Calculated properties

Al3B4P5As2 [Imm2], +1.5% biaxial strain parallel to (010) by rMS-RPBEl => energy relative to the unstrained cell 6.054 meV/atom, mean in-plane stress, positive in tension 4.013 GPa
Ni3In2Sn3 [R-3m] by HSE (remark: without LO-TO splitting) => top optical phonon 268 cm-1
CrMo3C2N2 [P3m1] by GGA-PBEsol => bulk modulus 372 GPa
Ag3AsSe3 [R3c] by GGA-PBEsol => calculated band gap 0.41 eV
ScMnPt2 [P4/mmm] by r²SCAN => volume 15.9 Å³/atom
SrPtO3 [Imma] by HSE => calculated smallest direct gap 1.397 eV
hexagonal Ge2Bi2Te5 by r2SCAN+rVV10 => hole mass (harmonic mean over directions) 0.129 m_e
CsLiO2 [C2/c] by GGA-PBEsol (remark: doubtful) => mean electron mass 1.01 m_e
C4H10N2Se4 [P21/c] by r²SCAN (remark: doubtful: it includes the strain energy of another functional's geometry) => energy of formation -0.04 eV/atom
Ru3Ni [Pmm2], +0.75% biaxial strain parallel to (001) by CHGNet 0.3.0 (machine-learned potential) => volume 13.3 Å³/atom
SrTlO6I [P312] by HSE (remark: doubtful: two programs disagree under PBEsol) => mean distance to the nearest neighbour 1.991 Å
CoRuNi2 [Pm] by GGA-PBEsol => volume 11.2 Å³/atom
Au6In5Bi [R32], under uniaxial strain of +4.5% in the [1-100] direction by HSE12 (remark: doubtful) => energy relative to the unstrained cell 5.270 meV/atom
KScTe2 [P63/mmc] by mTASK => hole mass (harmonic mean over directions) 0.384 m_e
CrPt4Ni3 [I4/mmm], under uniaxial strain of -1.2% in the [001] direction by GGA-PBEsol => lattice constant a 3.802 Å, lattice constant c 14.29 Å, density 16.20 g/cm³, mean distance to the nearest neighbour 2.599 Å, shortest distance from Ni to its first shell of neighbours 2.597 Å, longest distance from Ni to its first shell of neighbours 2.689 Å
Ga3Al5As3Sb5 [R3m] by vdW-DF2 => volume 29.8 Å³/atom
Sc5RhZn4 [P4/mmm] by GGA-PBEsol => volume 17.5 Å³/atom
IrPt5 [C2/m] by HSE12 => volume 14.9 Å³/atom
Au2AlGaSSe3 [P1] by r²SCAN => hole mass (harmonic mean over directions) 0.445 m_e, shear modulus (Hill average) 15.37 GPa, Young's modulus (Hill average) 39.14 GPa, Poisson's ratio (Hill average) 0.273, longitudinal speed of sound in a polycrystal 2.734 km/s
BaLaFeNbO6 [I-4] by r²SCAN => reflectance at 589 nm 11.98 %, refractive index at 589 nm 2.044, extinction coefficient at 589 nm 0.151, refractive index at 193 nm 2.006, extinction coefficient at 193 nm 1.023
Cu2MnGeSe4 [I-42m] by GGA-PBEsol (remark: without LO-TO splitting) => top optical phonon 248 cm-1
TaNbV2O6 [R3], NSP calculation by r²SCAN => lattice constant a 4.969 Å, lattice constant c 14.86 Å, density 7.395 g/cm³, mean distance to the nearest neighbour 2.017 Å
BiTe (bismuth monotelluride) [P4/mmm] by r²SCAN => energy of formation -0.05 eV/atom; vs expt.: BiTe (P-3m1): formation enthalpy -34 kJ/mol (298 K, EMF of concentration cells)
SnGe5Se5Te [P2/m], pressure: 2 GPa by r²SCAN => volume 23.0 Å³/atom
Sr2CdH6 [P-3m1] by SevenNet-0 (machine-learned potential) => volume 12.6 Å³/atom
SrCu2PbSb2 [P-3m1] by DFT-LDA => density of states within about 0.2 eV of the Fermi level 0.186 states/eV per atom, shear modulus (Hill average) 33.15 GPa, Young's modulus (Hill average) 84.82 GPa, elastic constant C11 127.3 GPa, elastic constant C12 58.40 GPa, elastic constant C13 42.28 GPa
L10 MnGa [P4/mmm] by DFT-LDA (remark: not the ground state) => density of states within about 0.4 eV of the Fermi level 1.524 states/eV per atom, largest spin moment on one atom 1.748 μB
In3Ga3AsP5 [Pm] by HSE => calculated band gap 1.72 eV
ordered ZnS0.2Te0.8 [Imm2] by PET-OMat-S+D3(BJ) (machine-learned potential) => lowest optical phonon at the zone centre (negative if imaginary) 39.85 cm⁻¹
Mn5Co3PtNi [P4mm] by LDA (VWN) => net moment 2.11 μB/atom
Se (selenium) [Pm-3m], pressure: 1.5 GPa by r²SCAN => density of states within about 0.2 eV of the Fermi level 0.463 states/eV per atom, mean Fermi velocity 16.80 10⁵ m/s
ordered In0.75Ga0.25Sb [P4/mmm] by PET-MAD-S 1.6 (machine-learned potential) => lowest optical phonon at the zone centre (negative if imaginary) 23.36 cm⁻¹